Simulation summary

When beta-NbPt<sub>3</sub> is calculated with HSE, the computed bandgap is 0.00 eV. We ran optB88-vdW on Mo3Ru3Ga2 (R3m) (+3% biaxial strain in the (0001) plane) and found that its computed bandgap is 0.00 eV. When ZnIn<sub>2</sub>GeAs<sub>4</sub> (No. 121) is calculated with PBEsol0, the computed bandgap is 1.32 eV. As measured, FeSi2 (beta (orthorhombic), Cmce) at ambient pressure has a band gap of 0.81 eV (single crystal, 4 K, optical transmission). When iron disilicide (FeSi<sub>2</sub>) (No. 64) (at 4 GPa) is calculated with GGA-PBEsol, the computed bandgap is 0.80 eV. We ran SG4 on YCu<sub>7</sub>O<sub>12</sub> (No. 204) and found that its computed bandgap is 0.00 eV. When In2Se5 (Cc) (-3% uniaxial strain along [100]) is calculated with LDA, the computed bandgap is 0.98 eV. We ran r²SCAN on Ti<sub>2</sub>NbCo<sub>6</sub>Ni<sub>3</sub> (No. 160) (-1% biaxial strain in the (11-20) plane) and found that its computed bandgap is 0.00 eV. We ran HSE06+D3 on GeF4 (I-43m) and found that its computed bandgap is 8.16 eV. We ran GGA-PBEsol on Sr<sub>2</sub>SnTe<sub>3</sub> (No. 164) (on the lattice of Ca2SnTe3) and found that its computed bandgap is 1.01 eV. We ran evGW@r²SCAN on SnBaF₆ (Fm3̄m, No. 225) (biaxially strained by +0.8% in the (111) plane) and found that its computed bandgap is 11.86 eV. When CuInF<sub>4</sub> (No. 215) (at 4 GPa) is calculated with SCAN, the computed bandgap is 0.00 eV. When ZrNbSe<sub>4</sub> (No. 10) (-3% uniaxial strain along [001]) is calculated with HSE, the computed bandgap is 0.00 eV.